Q: What does HSE06 give for CaScInO₄ (Pnma)?
A: The V/N is 12.1 Å³/atom.

Task: estimate the r2SCAN+rVV10 result for the (0001) facet of chromium dihydride (CrH₂) (R-3m).
Answer: surface energy per unit area 0.49 J/m2

Task: estimate the r2SCAN+U result for BaCa₂WO₆ (R3).
Answer: E_form -3.02 eV/atom

Task: estimate the PBEsol result for Ba₆NiIn₂ (P-62m) (wavelength: 633, thickness: 10).
Answer: plasma energy (minimum over polarisation directions) 1.73 eV, plasma frequency anisotropy ω_p,mid/ω_p,max along the principal axes 1, reflectance at 633 nm 54 %, LSPR quality factor −ε′/ε″ (λ = 633 nm) 0.27, CIELAB lightness 79 and colour coordinate a* 0.00

Q: What does r²SCAN give for MgBeMn₂Ga₃AlMo₃O₁₆(10-12) (P3m1) (remark: may be polar)?
A: The surface energy per unit area is 1.40 J/m2.

Task: estimate the r²SCAN result for VFe₉Co₂Si₄ (R-3m).
Answer: maximum magnetic moment on an individual atom 2.78 μ_B, magnetization 1.25 T, abs(P(E_F)) 32 % and ferromagnetic stabilization energy relative to the lowest competing magnetic order 44 meV per magnetic atom

Task: estimate the r²SCAN result for CaCeNb₂O₈ (C2).
Answer: shear modulus G 55.8 GPa and Young's modulus 147 GPa

Q: What does r2SCAN, Reuss's bound at 300 K give for ScV(BO₃)₂ (R-3)?
A: The r2SCAN Reuss-averaged bulk modulus at 300 K is 177.3 GPa.

Q: What does r²SCAN give for orthorhombic zinc germanium nitride?
A: The net spin moment is 0.00 Bohr magnetons per atom.

Task: estimate the r2SCAN+rVV10 result for Sr₄SnTe₅ (C2/m).
Answer: E_form -1.66 eV/atom

Q: What does r²SCAN give for Li₃Cd₂SiAs (P-4m2)?
A: The E_form is -0.36 eV/atom.

Task: estimate the r²SCAN result for the (110) facet of gadolinium pyrosilicate (Gd₂Si₂O₇) (C2/m).
Answer: E_vac − E_VBM 6.20 eV

Q: What does r2SCAN+rVV10 give for AsSF(001) (P2₁2₁2₁)?
A: The surface energy per unit area is 0.20 J/m2.

Q: What does r²SCAN give for CsTaAs₂(114) (I-42d) (remark: may be polar)?
A: The surface energy per unit area is 0.62 J/m2.

Task: estimate the r²SCAN result for CaNiGa₃ (Pm-3m).
Answer: V/N 19.0 Å³/atom

Task: estimate the r2SCAN, for the best-conducting or the mean polarisation result for C49 hafnium disilicide (Cmcm) (remark: above a zero of ε1 at 0.90 eV that is too damped to count).
Answer: energy of the lowest-lying plasmon mode for the most conducting or the mean polarization 18.88 eV

Q: What does r2SCAN+rVV10 give for CsGaTe₂ (C2/c)?
A: The net spin moment is 0.00 Bohr magnetons per atom.

Q: What does r²SCAN give for LiTi₃O₄(001) (C2/m)?
A: The surface energy per unit area is 1.14 J/m2.

Task: estimate the r²SCAN result for MgZr₆S₈ (Fm-3m).
Answer: E_form -1.64 eV/atom

Task: estimate the Boltzmann equation in the hybrid HSE06+D3 result for TlNi₃ScHf₃Te₈ (P3m1) (remark: relaxed again to a c axis 8% shorter than its try's).
Answer: off-diagonal share of the lattice thermal conductivity at 300 K in an HSE06 BTE calculation 2.05 % and HSE06-BTE average phonon linewidth normalized by frequency at 300 K 1.61 %

Task: estimate the PBEsol result for Mg₆B₂N (P-6m2).
Answer: density ρ 2.17 g cm⁻³, E_hull (compound itself excluded from the hull) 129 meV per atom and N(E_F) 0.30 per eV per atom

Q: What does Boltzmann equation in r2SCAN+rVV10 give for InGe2SbTe6 (R3) (temperature: 300)?
A: The average κ_L at 300 K (BTE, r2SCAN) is 1.59 W/m·K, the lattice thermal conductivity along the least conductive direction at 300 K (BTE, r2SCAN) is 0.74 W/m·K, the ratio of κ_L in the most conductive direction to that in the least conductive at 300 K (Boltzmann transport, r²SCAN) is 2.71, the mean phonon Γ/ω at 300 K (r2SCAN BTE) is 2.30 % and the fractional contribution of intermode tunnelling to κ_ph at T = 300 K from the phonon Boltzmann equation in r2SCAN is 6.00 %.

Task: estimate the r²SCAN result for Co₃IrO₆ (R3).
Answer: V/N 9.1 Å³/atom

Task: estimate the phonons alone in PBEsol, at 300 K result for ZrNbC₂ (P4/nmm).
Answer: electron MFP at 300 K 3.8 nm

In the lab, Al4C3 (hexagonal, R-3m) shows a density of 2.95 g/cm³ (298 K).
Task: estimate the r²SCAN result for Al4C3 (P-3m1).
Answer: density ρ 2.98 g cm⁻³, E_hull (compound itself excluded from the hull) 18 meV per atom and cohesion energy 5.53 eV/atom

Task: estimate the r2SCAN+rVV10 result for CdGaAsS (R3m).
Answer: shear modulus G 30 GPa and Young's modulus 80 GPa

Q: What does r²SCAN give for Cs₂VSbO₆ (Pnma)?
A: The V/N is 19.0 Å³/atom.

Task: estimate the r²SCAN result for MgHfB₄ (P6/mmm).
Answer: net spin moment 0.00 Bohr magnetons per atom

Experimentally, TeO2 (P42/mnm) has a volume of 14.50 Å³/atom (diffraction).
Task: estimate the HSE06 result for tellurium dioxide (TeO₂) (P4₂/mnm).
Answer: V/N 14.3 Å³/atom

Q: What does r²SCAN give for SrHg₃Ti₄O₁₂ (Im-3)?
A: The net spin moment is 0.00 Bohr magnetons per atom.

Q: What does r²SCAN give for AgIr₃O₈(301) (Immm)?
A: The surface energy per unit area is 1.08 J/m2.

Task: estimate the r2SCAN+rVV10 result for ReTeS (F-43m).
Answer: E_form -0.45 eV/atom